[DFT-PBE] Hf3CN2 (P-3m1), +0.8% biaxial strain in the (0001) plane: unit cell dimension a = 3.274 angstrom, length of lattice vector c = 7.896 angstrom, ρ = 13.04 g/cm3, average nearest-neighbor distance = 2.284 angstrom, shortest N–neighbor distance in the first coordination shell = 2.277 angstrom, longest center-to-vertex distance in the N coordination polyhedron = 2.343 angstrom
[DFT-PBE] trigonal As1 Ga6 P5 (P3m1), +2% biaxial strain parallel to (0001): unit cell dimension a = 3.990 angstrom, length of lattice vector c = 19.21 angstrom, ρ = 4.063 g/cm3, average nearest-neighbor distance = 2.408 angstrom, shortest As–neighbor distance in the first coordination shell = 2.463 angstrom, longest center-to-vertex distance in the As coordination polyhedron = 2.492 angstrom
[DFT-r2SCAN] Ga2Al2N3Sb (Pm): unit cell dimension a = 4.525 angstrom, unit cell dimension b = 3.191 angstrom, length of lattice vector c = 8.236 angstrom, ρ = 4.990 g/cm3, average nearest-neighbor distance = 2.002 angstrom, ∠(a, c) of the conventional cell = 91.48 degrees
[PBE+D3(BJ)] Sn2PtS6 (P-3m1): unit cell dimension a = 3.632 angstrom, length of lattice vector c = 16.41 angstrom, ρ = 5.534 g/cm3, average nearest-neighbor distance = 2.517 angstrom
[DFT-PBEsol] C40 TaSi2 (P6422), -0.75% biaxial strain in the (11-20) plane: unit cell dimension a = 4.742 angstrom, length of lattice vector c = 6.506 angstrom, ρ = 9.273 g/cm3, average nearest-neighbor distance = 2.550 angstrom, shortest Si–neighbor distance in the first coordination shell = 2.533 angstrom, longest center-to-vertex distance in the Si coordination polyhedron = 3.313 angstrom; vs experimental value: unstrained TaSi2 (C40, P6222): density = 9140 kg/m³, or 9.14 g/cm³; unstrained TaSi2 (P6422): a = 4.781, c = 6.567 Å (single crystal, single-crystal X-ray diffraction)
[DFT-PBEsol] RuCu2Al6 (I4/mmm): unit cell dimension a = 4.059 angstrom, length of lattice vector c = 17.55 angstrom, ρ = 4.480 g/cm3, average nearest-neighbor distance = 2.492 angstrom, shortest Ru–neighbor distance in the first coordination shell = 2.505 angstrom, longest center-to-vertex distance in the Ru coordination polyhedron = 2.505 angstrom
[DFT-PBEsol] rhombohedral GeS (germanium monosulfide) (R3m): unit cell dimension a = 3.759 angstrom, ρ = 4.535 g/cm3, average nearest-neighbor distance = 2.566 angstrom, shortest S–neighbor distance in the first coordination shell = 2.566 angstrom; vs experimental value: GeS (amorphous): density = 3.31 g/cm³
[DFT-PBEsol] Nb1 S2 Te2 W1, 2D form: unit cell dimension a = 3.410 angstrom, unit cell dimension b = 5.920 angstrom, average nearest-neighbor distance = 2.515 angstrom, thickness excluding van der Waals radii = 3.378 angstrom
[DFT-PBE] orthorhombic Co3 Fe2 Pt1 (Cmmm): unit cell dimension a = 4.169 angstrom, unit cell dimension b = 12.38 angstrom, length of lattice vector c = 2.846 angstrom, ρ = 10.93 g/cm3, average nearest-neighbor distance = 2.450 angstrom, shortest Co–neighbor distance in the first coordination shell = 2.424 angstrom
[DFT-PBEsol] rhombohedral Cu1 F6 Sn1 (R-3): unit cell dimension a = 5.174 angstrom, length of lattice vector c = 13.88 angstrom, ρ = 4.588 g/cm3, average nearest-neighbor distance = 1.986 angstrom; vs experimental value: a = 5.13, c = 13.82 Å (LiSbF6 type)
[DFT-r2SCAN] rhombohedral Ge1 Sb2 Se2 Te2 (R-3m), -3% biaxial strain parallel to (0001): unit cell dimension a = 4.029 angstrom, length of lattice vector c = 39.72 angstrom, ρ = 6.506 g/cm3, average nearest-neighbor distance = 2.877 angstrom, shortest Ge–neighbor distance in the first coordination shell = 2.765 angstrom, longest center-to-vertex distance in the Ge coordination polyhedron = 2.765 angstrom
[DFT-r2SCAN] tetragonal Hf1 Nb1 O6 Sr2 (P4/mmm), at 8 GPa: unit cell dimension a = 4.015 angstrom, length of lattice vector c = 8.056 angstrom, ρ = 6.940 g/cm3, average nearest-neighbor distance = 2.170 angstrom, average distance from the Nb site to its 6 nearest neighbors = 2.004 angstrom
[DFT-PBEsol] rhombohedral C1 N1 Nb1 Zr1 (R3m): unit cell dimension a = 3.181 angstrom, length of lattice vector c = 15.64 angstrom, ρ = 7.641 g/cm3, average nearest-neighbor distance = 2.231 angstrom
[DFT-PBEsol] orthorhombic Al2 O5 Sn1 (Cmcm), -0.8% biaxial strain parallel to (001): unit cell dimension a = 3.623 angstrom, unit cell dimension b = 9.546 angstrom, length of lattice vector c = 10.14 angstrom, ρ = 4.784 g/cm3, average nearest-neighbor distance = 1.877 angstrom, shortest Sn–neighbor distance in the first coordination shell = 1.971 angstrom
[DFT-PBEsol] hexagonal As1 Hg3 I1 Se4 (P63mc): unit cell dimension a = 7.742 angstrom, length of lattice vector c = 9.902 angstrom, ρ = 7.233 g/cm3, average nearest-neighbor distance = 2.580 angstrom, shortest Se–neighbor distance in the first coordination shell = 2.428 angstrom, longest center-to-vertex distance in the Se coordination polyhedron = 2.659 angstrom; vs experimental value: a = 7.69, c = 9.968 Å (hexagonal)
[DFT-PBEsol] monoclinic Hf1 O8 Ti1 V2 (Cm), +1.2% biaxial strain parallel to (010): unit cell dimension a = 10.67 angstrom, unit cell dimension b = 3.824 angstrom, length of lattice vector c = 7.566 angstrom, ρ = 5.276 g/cm3, average nearest-neighbor distance = 1.863 angstrom, shortest Hf–neighbor distance in the first coordination shell = 1.990 angstrom
[DFT-PBE] monoclinic Ge4 Si1 Sn3 (Cm), -0.5% biaxial strain parallel to (001): unit cell dimension a = 15.68 angstrom, unit cell dimension b = 4.272 angstrom, length of lattice vector c = 7.413 angstrom, ρ = 5.064 g/cm3, average nearest-neighbor distance = 2.540 angstrom, shortest Sn–neighbor distance in the first coordination shell = 2.601 angstrom
[DFT-PBE] tetragonal Co4 Ge5 Sc4 Si2 (I4/mmm): unit cell dimension a = 13.14 angstrom, length of lattice vector c = 5.190 angstrom
[DFT-PBE] Pb2TiTaO6 (P4/mmm), +0.8% uniaxial strain along [110]: unit cell dimension a = 4.040 angstrom, length of lattice vector c = 8.082 angstrom, ρ = 9.307 g/cm3, average nearest-neighbor distance = 2.159 angstrom, shortest Ti–neighbor distance in the first coordination shell = 2.020 angstrom, longest center-to-vertex distance in the Ti coordination polyhedron = 2.030 angstrom
[rev-vdW-DF2] trigonal Ge1 Re1 Se4 (P3m1), at 1.5 GPa: unit cell dimension a = 3.541 angstrom, length of lattice vector c = 11.58 angstrom, ρ = 7.591 g/cm3, average nearest-neighbor distance = 2.548 angstrom, average distance from the Ge site to its 6 nearest neighbors = 2.555 angstrom
[DFT-PBE] orthorhombic Nb1 O5 Ta1 (Pmn21): unit cell dimension a = 3.858 angstrom, unit cell dimension b = 3.950 angstrom, length of lattice vector c = 13.06 angstrom, ρ = 5.902 g/cm3, average nearest-neighbor distance = 1.885 angstrom
[DFT-PBE] rhombohedral Mg6 S7 Zn1 (R-3m), under uniaxial strain of -1.5% in the [0001] direction: unit cell dimension a = 3.696 angstrom, length of lattice vector c = 62.13 angstrom, ρ = 2.953 g/cm3, average nearest-neighbor distance = 2.593 angstrom, shortest Mg–neighbor distance in the first coordination shell = 2.600 angstrom, longest center-to-vertex distance in the Mg coordination polyhedron = 2.608 angstrom
[DFT-PBE] ZrSnHf2Si4O16 (Immm): unit cell dimension a = 6.393 angstrom, unit cell dimension b = 6.568 angstrom, length of lattice vector c = 11.89 angstrom, ρ = 6.222 g/cm3, average nearest-neighbor distance = 1.858 angstrom, shortest Hf–neighbor distance in the first coordination shell = 2.042 angstrom
[DFT-PBE] MoFe (P4/mmm): unit cell dimension a = 2.755 angstrom, length of lattice vector c = 10.77 angstrom, ρ = 9.248 g/cm3, average nearest-neighbor distance = 2.541 angstrom; vs experimental value: MoFe (P42/mnm): density = 9 g/cm³
[DFT-PBE] rhombohedral C1 Hf2 N3 Ti2 (R3m), +1% biaxial strain parallel to (0001): unit cell dimension a = 3.175 angstrom, length of lattice vector c = 30.39 angstrom, ρ = 9.515 g/cm3, average nearest-neighbor distance = 2.209 angstrom, shortest C–neighbor distance in the first coordination shell = 2.180 angstrom, longest center-to-vertex distance in the C coordination polyhedron = 2.264 angstrom
[DFT-r2SCAN] rhombohedral C7 Si6 Sn1 (R3m), -2% biaxial strain parallel to (0001): unit cell dimension a = 3.086 angstrom, length of lattice vector c = 54.53 angstrom, ρ = 4.114 g/cm3, average nearest-neighbor distance = 1.886 angstrom, shortest C–neighbor distance in the first coordination shell = 1.831 angstrom, longest center-to-vertex distance in the C coordination polyhedron = 2.029 angstrom
[DFT-PBEsol] Ga1 In3 Se2 Te2, 2D form: unit cell dimension a = 4.071 angstrom, unit cell dimension b = 7.031 angstrom, average nearest-neighbor distance = 2.632 angstrom, thickness excluding van der Waals radii = 5.642 angstrom, shortest Te–neighbor distance in the first coordination shell = 2.668 angstrom, longest center-to-vertex distance in the Te coordination polyhedron = 2.820 angstrom
[DFT-PBEsol] LiAg3 (P63/mmc), +3% biaxial strain in the (0001) plane: unit cell dimension a = 5.802 angstrom, length of lattice vector c = 4.543 angstrom, ρ = 8.289 g/cm3, average nearest-neighbor distance = 2.811 angstrom, shortest Li–neighbor distance in the first coordination shell = 2.811 angstrom, longest center-to-vertex distance in the Li coordination polyhedron = 2.901 angstrom
[PBE+D3(BJ)] monoclinic Mo1 S6 Se2 W3 (Cm), under uniaxial strain of +1.6% in the [001] direction: unit cell dimension a = 25.14 angstrom, unit cell dimension b = 3.173 angstrom, length of lattice vector c = 5.601 angstrom, ρ = 7.609 g/cm3, average nearest-neighbor distance = 2.428 angstrom, shortest S–neighbor distance in the first coordination shell = 2.401 angstrom
[DFT-PBEsol] tetragonal Al4 Co15 (P4/mmm), -1% biaxial strain parallel to (001): unit cell dimension a = 3.510 angstrom, length of lattice vector c = 17.27 angstrom, ρ = 7.743 g/cm3, average nearest-neighbor distance = 2.436 angstrom, shortest Al–neighbor distance in the first coordination shell = 2.482 angstrom, longest center-to-vertex distance in the Al coordination polyhedron = 2.516 angstrom
[DFT-r2SCAN] orthorhombic Ge3 O8 Si1 (Cmmm), +0.5% biaxial strain parallel to (001): unit cell dimension a = 6.181 angstrom, unit cell dimension b = 6.200 angstrom, length of lattice vector c = 5.640 angstrom, ρ = 5.746 g/cm3, average nearest-neighbor distance = 1.830 angstrom, shortest Ge–neighbor distance in the first coordination shell = 1.868 angstrom
[DFT-PBEsol] In3GaN4 (P-43m): unit cell dimension a = 4.864 angstrom, ρ = 6.787 g/cm3, average nearest-neighbor distance = 2.042 angstrom, shortest Ga–neighbor distance in the first coordination shell = 1.974 angstrom, longest center-to-vertex distance in the Ga coordination polyhedron = 1.974 angstrom